r2SCAN gives orthorhombic MnCoSi a cell volume per atom of 12.0 A^3/atom. Experimentally, it has a volume of 12.34 Å³/atom (diffraction). SOGGA gives Al4 As5 Sc2 Se1 in C2, #5 a cell volume per atom of 18.8 A^3/atom.